Simulation summary

compound; space group; system; experiment; theory; calculated smallest direct gap [eV]
Mg₂PI; P3m1; -; -; DFT (PBE); 2.097
MoSSe; -; isolated sheet, +3% biaxial strain in its plane; -; WC; 1.340
cubic K₃Sb; -; on the lattice of K3Bi; K3Sb (cubic, Fm-3m): band gap 1.4 eV (p-type photocathode); hybrid DFT (HSE06); 1.273
AlLuO₃; P3̄m1; -; -; DFT (PBE); 2.954
SiGe; Cm; -; -; DFT (r2SCAN); 0.865
SrTiO3; R3m; -; SrTiO3 (perovskite, Pm-3m): smallest direct gap 3.75 eV (ellipsometry); GW (G0W0 from PBE); 3.944
LiI; Fm3̄m; at 4 GPa; LiI (Fm-3m) at ambient pressure: band gap 5.9 eV; HSE06@PBE; 5.868
thortveitite-type In2Ge2O7; C2/m; +3% biaxial strain in the (001) plane, other dimensions held; unstrained In2Ge2O7 (C2/m): band gap 4.43 eV; DFT-LDA; 1.295
WMoSe4; P-6m2; +1.6% biaxial strain in the (0001) plane, other dimensions held; unstrained WMoSe4 (alloy, P63/mmc): smallest direct gap 1.56 eV (optical absorption at room temperature); PBEsol0; 2.335
wurtzite InN; -; -; band gap 0.72 eV; r2SCANh; 0.680
MgZn3O4; P3m1; +1.6% biaxial strain in the (0001) plane; MgZn3O4 (alloy, P63mc): band gap 3.83 eV (film, optical absorption); WC; 1.116
SnGeSeTe; Pmc21; -; -; r2SCAN+rVV10; 0.829